DFT results

| Formula | Symmetry | measured | Functional | Volume [Å³ per atom] |
|---|---|---|---|---|
| chalcopyrite silver indium telluride | - | volume = 33.02 Å³/atom (diffraction) | HSE | 34.1 |
| wittichenite (Cu3BiS3) | - | volume = 19.26 Å³/atom (diffraction) | LAK | 21.0 |
| Rh2FeSn | I4/mmm | - | HSE | 14.9 |
| Ta4CaO11 | P6322, No. 182 | volume = 12.81 Å³/atom (diffraction) | B3LYP | 13.1 |